crystal; symmetry; theory; remark; result; expt.
CdGaON; Pna21; HSE06; -; computed band gap 1.69 eV; -
scheelite-type lead(II) tungstate; -; HSE06; -; computed band gap 4.31 eV; optical gap = 4.2 eV (room-temperature reflectance maximum)
RaZrO3; Pm-3m; r2SCAN; -; energy of formation -3.52 eV per atom; -
strontium dioxide (100) surface; #139; r2SCAN; on (100), next to O; energy of CH4's fragments side by side in r2SCAN -2.53 eV; -
LaLu31O32(O2)16; Cm; r2SCAN; -; energy of formation -3.19 eV per atom; -
Sc17SrB36; #166; r2SCAN; -; volume 10.3 Å³ per atom; -
Cd2PbCl6; #162; r2SCAN; -; energy of formation -1.37 eV per atom; -
Cd4ZnTe5; I-4m2; r2SCAN+rVV10; -; energy of formation -0.51 eV per atom; -
Na5AgGe2S7; C2/c; r2SCAN; -; computed band gap 2.28 eV; -
SnPt5Mn; #123; r2SCAN; -; "shear modulus 74 GPa; Young's modulus 198 GPa"; -
WTaB; #8; r2SCAN; -; "density 16.15 g/cm³; energy above competing phases 137 meV/atom; cohesive energy 7.84 eV/atom; states at Fermi level 0.26 per eV per atom"; -
Pd13B2 (001) surface; #2; r2SCAN; -; surface energy 1.70 J/m²; -